r2SCAN predicts that scandium aluminate [P2_1/m, monoclinic] (biaxially strained by +3% in the (100) plane) has a lattice constant a of 5.038 Å, a lattice constant b of 3.333 Å, a lattice constant c of 7.657 Å, a density of 3.272 g/cm³, a mean distance to the nearest neighbour of 1.861 Å and a shortest distance from O to its first shell of neighbours of 1.762 Å. In the lab, unstrained ScAlO3 (perovskite, Pnma) shows a density of 4.28 g/cm³.

r2SCAN predicts that Rb2SnCd2Te4 [C2/m] has a lattice constant a of 17.25 Å, a lattice constant b of 4.661 Å, a lattice constant c of 8.754 Å, a density of 5.125 g/cm³, a mean distance to the nearest neighbour of 3.067 Å and a β of the conventional cell of 109.3 °.

r2SCAN predicts that HfTaNb2C4 [Cmmm, orthorhombic] has a lattice constant a of 6.388 Å, a lattice constant b of 9.016 Å, a lattice constant c of 3.190 Å, a density of 10.72 g/cm³ and a mean distance to the nearest neighbour of 2.241 Å.

r2SCAN gives VMo2 [C2/m, monoclinic] a lattice constant a of 9.279 Å, a lattice constant b of 4.363 Å, a lattice constant c of 5.347 Å, a density of 9.091 g/cm³, a mean distance to the nearest neighbour of 2.651 Å and a β of the conventional cell of 125.0 °.

r2SCAN+D3(BJ) gives NbMo3S2Se6 [P3m1, trigonal] a lattice constant a of 3.305 Å, a lattice constant c of 25.57 Å, a density of 6.308 g/cm³ and a mean distance to the nearest neighbour of 2.503 Å.

r2SCAN gives ordered BeSe0.4Te0.6 [I-4m2, tetragonal] (P = 6 GPa) a lattice constant a of 3.778 Å, a lattice constant c of 26.51 Å, a density of 5.142 g/cm³, a mean distance to the nearest neighbour of 2.295 Å, a shortest distance from Be to its first shell of neighbours of 2.232 Å and a longest distance from Be to its first shell of neighbours of 2.365 Å.

r2SCAN predicts that Mg2ZnCdPt2O8 [Imm2, orthorhombic] (+1% strain applied along the [010] axis) has a lattice constant a of 6.012 Å, a lattice constant b of 6.290 Å, a lattice constant c of 8.607 Å, a density of 7.597 g/cm³, a mean distance to the nearest neighbour of 2.014 Å and a shortest distance from Mg to its first shell of neighbours of 2.028 Å.

r2SCAN gives niobium gallium carbide MAX phase (biaxially strained by -1.2% in the (11-20) plane) a lattice constant a of 3.117 Å, a lattice constant c of 13.39 Å, a density of 7.804 g/cm³, a mean distance to the nearest neighbour of 2.324 Å, a shortest distance from Nb to its first shell of neighbours of 2.167 Å and a longest distance from Nb to its first shell of neighbours of 2.186 Å. Measurements on unstrained Nb2GaC (Cr2AlC type, P63/mmc) find a = 3.131 Å. Measurements on unstrained Nb2GaC (P63/mmc) find a density of 7.73 g/cm³ (theoretical density from lattice parameters).

PBEsol gives BaScTe3 [C2/m, monoclinic] a lattice constant a of 14.54 Å, a lattice constant b of 6.001 Å, a lattice constant c of 8.378 Å, a density of 5.332 g/cm³, a mean distance to the nearest neighbour of 2.910 Å and a β of the conventional cell of 105.7 °.

r2SCAN gives MoPt2-type VPt2 [Immm, orthorhombic] (biaxially strained by -2.25% in the (010) plane) a lattice constant a of 2.659 Å, a lattice constant b of 3.896 Å, a lattice constant c of 8.182 Å, a density of 17.29 g/cm³, a mean distance to the nearest neighbour of 2.659 Å and a shortest distance from V to its first shell of neighbours of 2.659 Å. When VPt2 (Immm) is measured, a = 2.724, b = 8.302 Å (X-ray powder diffraction, on the paper's own axes).

r2SCAN gives AlB2-type yttrium disilicide (-0.8% strain applied along the [0001] axis) a lattice constant a of 4.088 Å, a lattice constant c of 3.949 Å, a density of 4.215 g/cm³, a mean distance to the nearest neighbour of 2.599 Å, a shortest distance from Si to its first shell of neighbours of 2.360 Å and a longest distance from Si to its first shell of neighbours of 2.360 Å. When unstrained YSi2 (P6/mmm) is measured, a = 3.83, c = 4.14 Å (diffraction). When unstrained YSi2 (hexagonal, P6/mmm) is measured, the density is 4.265 g/cm³ (X-ray).

r2SCAN predicts that Cu3AsSe4 [P-43m, cubic] has a lattice constant a of 5.557 Å, a density of 5.628 g/cm³ and a mean distance to the nearest neighbour of 2.394 Å. In experiments on Cu3AsSe4 (sphalerite), the density is 5.61 g/cm³ (experimental).

HSE06 gives Cs2Al2P2S [C2/m, monoclinic] (biaxially strained by +1% in the (001) plane) a lattice constant a of 13.26 Å, a lattice constant b of 4.018 Å, a lattice constant c of 8.741 Å, a density of 3.451 g/cm³, a mean distance to the nearest neighbour of 2.640 Å and a shortest distance from Cs to its first shell of neighbours of 3.379 Å.

r2SCAN gives dicobalt nitride [Pnnm, orthorhombic] a lattice constant a of 4.202 Å, a lattice constant b of 4.553 Å, a lattice constant c of 2.788 Å, a density of 8.209 g/cm³, a mean distance to the nearest neighbour of 1.861 Å and a shortest distance from N to its first shell of neighbours of 1.861 Å. Measurements on it find a = 4.606 Å (X-ray powder photographs, on the paper's own axes) and a density of 7.66 g/cm³ (X-ray density).

r2SCAN+D3(BJ) predicts that In3Ga5Se5S3 [P3m1, trigonal] (P = 4 GPa) has a lattice constant a of 3.714 Å, a lattice constant c of 30.62 Å, a density of 5.376 g/cm³, a mean distance to the nearest neighbour of 2.442 Å, a shortest distance from Ga to its first shell of neighbours of 2.353 Å and a longest distance from Ga to its first shell of neighbours of 2.562 Å.

r2SCAN predicts that Cd4ZnS4Te [I-4m2, tetragonal] has a lattice constant a of 4.184 Å, a lattice constant c of 29.53 Å, a density of 4.952 g/cm³ and a mean distance to the nearest neighbour of 2.528 Å.